Computed values

RPBE gives a 2D slab of ordered MoS0.5Se1.5 a theoretical min. direct gap of 1.609 eV. GLLB-SC predicts that Al6P3As2Sb in C2, monoclinic (+3.6% shear strain between [010] and [001]) has a theoretical min. direct gap of 1.826 eV. Measurements on GaP (wurtzite, P63mc) find a band gap of 2.13 eV (nanostructure, 4 K). PBEsol predicts that wurtzite gallium monophosphide (+0.5% uniaxial strain along [11-20]) has a theoretical min. direct gap of 1.247 eV. PBE predicts that LT-TiPtGe has a theoretical min. direct gap of 1.721 eV.